Crystal, Space group, Case, measured, Theory, Remark, ΔHf [eV/atom]
monoclinic InSe, C2/m, "sheet, 1 layer", -, PBE+D3(BJ), -, -0.32
4H-SnS₂, -, "two-dimensional crystal, layer count 1", -, PET-OMat-S+D3(BJ) (machine-learned potential), -, -0.47
corundum-type Ti₂O₃, -, -, "formation enthalpy -367 kcal/mol, or -3.18 eV/atom (corundum)", r2SCAN, doubtful: it includes the strain energy of another functional's geometry, -3.18
Sb2Se2Te, R3m, -, -, MACE-MPA-0+D3(BJ) (machine-learned potential), -, -0.26
In₅AlSb₆, "Cm, #8", -, -, PBE, -, -0.12
CaMg₃O₄, "Pm3̄m, #221", -, -, PBE, -, -2.61
InGaNAs, "P3m1, #156", -, -, MACE-MPA-0 (machine-learned potential), -, -0.11
CaBi2, Cmcm, -, -, LDA, doubtful: it includes the strain energy of another functional's geometry, -0.62
Bi2BrI5, -, sheet, -, MS2, doubtful: it includes the strain energy of another functional's geometry, -0.62
rock-salt KCl, -, -, "formation enthalpy -436.7 kJ/mol, or -2.263 eV/atom (sylvite, 298 K)", PBE, -, -2.00
sinoite (Si₂N₂O), -, -, "formation enthalpy -888 kJ/mol (powder, 298.15 K, Knudsen-cell mass spectrometry)", WC, doubtful: it includes the strain energy of another functional's geometry, -1.66
LiAg, "R3̄m, #166", -, -, PBE, -, -0.16
Ag₃Cl₂F, "I4/mmm, #139", -, -, PBEsol, -, -0.57
TaW, "Cmmm, #65", -, -, PBE, -, -0.06
Bi₂O₂Se, "I4/mmm, #139", -, "formation enthalpy -438 kJ/mol (give or take 0.035, at 298 K, from decomposition pressures)", PBE, doubtful: it includes the strain energy of another functional's geometry, -0.90
GeSiC, "C2/m, #12", -, -, LDA, doubtful: it includes the strain energy of another functional's geometry, 0.38